First-principles data

## SnSi5Ge6 (Pm), +1.6% uniaxial strain along [100], other dimensions held
HSE06@PBE results
theoretical band gap: 0.8 eV

## TlTaS3 (Pnma, #62), [100] axis strained uniaxially by +0.75%
PBE0@PBE results
theoretical band gap: 1.9 eV
measured: unstrained TlTaS3 (Pnma): optical gap 0.78 eV (at an unstated temperature)

## HfZrSiO6 (P3m1, #156), using the HfZrTiO6 cell parameters
GW (G₀W₀@PBE) results
theoretical band gap: 3.8 eV

## Hf5NbN6 (P-3m1, #164), +1% biaxial strain parallel to (0001)
WC results
theoretical band gap: 0.0 eV

## BaSrNI (R3m)
HSE06@PBE results
theoretical band gap: 2.6 eV

## double perovskite Ba2YTaO6 (Fm-3m, #225), [110] axis strained uniaxially by +1%
DFT-PBEsol results
theoretical band gap: 3.3 eV
measured: unstrained Ba2YTaO6 (Fm-3m): band gap 4.6 eV (powder, diffuse reflectance)

## Ge6SSe2Te3 (C2/m, #12)
rev-vdW-DF2 results
theoretical band gap: 0.2 eV

## InAlO3 (Cm)
DFT-PBEsol results
theoretical band gap: 2.1 eV

## α-Al2O3 (R-3c, #167), -3.6% (0001) biaxial strain, out-of-plane dimension fixed
HSE06@PBE results
theoretical band gap: 8.7 eV
measured: unstrained Al2O3 (R-3c): band gap 9.0 eV

## Li2NbTaO6 (R-3, #148)
DFT-PBE results
theoretical band gap: 2.8 eV

## RuCo (R-3m, #166)
DFT-PBEsol results
remark: not the ground state
theoretical band gap: 0.0 eV

## GeSiO4 (Cmmm)
GW (G₀W₀@PBE) results
theoretical band gap: 5.6 eV

## Mg5ZnS6 (C2/m, #12), [100] axis strained uniaxially by +2%
PBEsol+D3 results
theoretical band gap: 1.7 eV

## FeCoNi (P3m1, #156), [0001] axis strained uniaxially by +3%
DFT-PBEsol results
theoretical band gap: 0.0 eV

## LiCaTiH6 (F-43m, #216), using the LiSrTiH6 cell parameters
DFT-HSE06 results
theoretical band gap: 0.0 eV

## Ca2CuFeO4 (P4/mmm, #123), +1.2% biaxial strain parallel to (001)
DFT-PBEsol results
theoretical band gap: 0.0 eV

## Cd6ZnS7 (I-4m2, #119)
DFT (LDA) results
theoretical band gap: 1.0 eV

## W6ZnSiSe6 (P-6, #174), under 3 GPa pressure
GFN1-xTB (tight binding) results
theoretical band gap: 0.0 eV

## GaAlB2N4 (P1, #1), ordered, space group P1, 54% unlike pairs
DFT-PBE results
theoretical band gap: 3.6 eV

## Lu2Si2O7 (P21/m, #11)
DFT-HSE06 results
theoretical band gap: 6.9 eV
measured: Lu2Si2O7 (C2/m): optical gap 7.15 eV (10 K, exciton peak in synchrotron VUV luminescence excitation)

## SrZrSb2 (R-3m, #166), using the SrZrBi2 cell parameters
DFT-PBEsol results
theoretical band gap: 0.0 eV

## Nb2O5 (Pbam, #55), -0.75% biaxial strain parallel to (010)
HSE06@PBE results
theoretical band gap: 4.4 eV
measured: unstrained Nb2O5 (amorphous): band gap 3.4 eV

## InGaS2 (P3m1), on the lattice of InGaSe2
HSE06@PBE results
theoretical band gap: 1.3 eV

## Li7Mg (P-6m2, #187), +0.8% biaxial strain parallel to (0001)
DFT-r2SCAN results
theoretical band gap: 0.0 eV